Calculated properties

Crystal & Symmetry & Functional & Result & measured \\
\hline
TmOBr & P4/mmm & r²SCAN & mean atomic volume 22.1 Å3/atom & - \\
AuIn & Cmcm, orthorhombic & r²SCAN & mean atomic volume 21.1 Å3/atom & - \\
BBr3 & P63/m, hexagonal & r2SCAN+D4 & lattice energy U_L 44.3 kJ mol⁻¹ & - \\
rock-salt MnN & Fm-3m & r2SCAN+rVV10 & formation energy per atom -0.66 eV per atom & - \\
SnF4 & Fdd2 & r2SCAN+rVV10 & mean atomic volume 12.8 Å3/atom & SnF4 (I4/mmm): volume = 13.01 Å³/atom (diffraction) \\
CsYb2I5 & I4/mcm, tetragonal & r2SCAN+rVV10 & mean atomic volume 38.0 Å3/atom & - \\
Cu2AlBSe4 & I-4, tetragonal & r²SCAN & magnetic moment per atom 0.00 Bohr magnetons per atom & - \\
NaGdO2 & I41/amd, tetragonal & GGA-PBE & formation energy per atom -2.72 eV per atom & - \\
LaRhTe & F-43m, cubic & r²SCAN & calculated density 8.01 g/cm^3; energy relative to competing phases 22 meV per atom; cohesive energy per atom 5.15 eV per atom & - \\
Rb2Li2SnO4 & C2/m, monoclinic & HSE06 & mean atomic volume 13.6 Å3/atom & - \\
CeRhPt2 & P-3m1, trigonal & r²SCAN & magnetic moment per atom 0.00 Bohr magnetons per atom & - \\
RbPbThF7 & P21/m, monoclinic & r²SCAN & formation energy per atom -3.60 eV per atom & - \\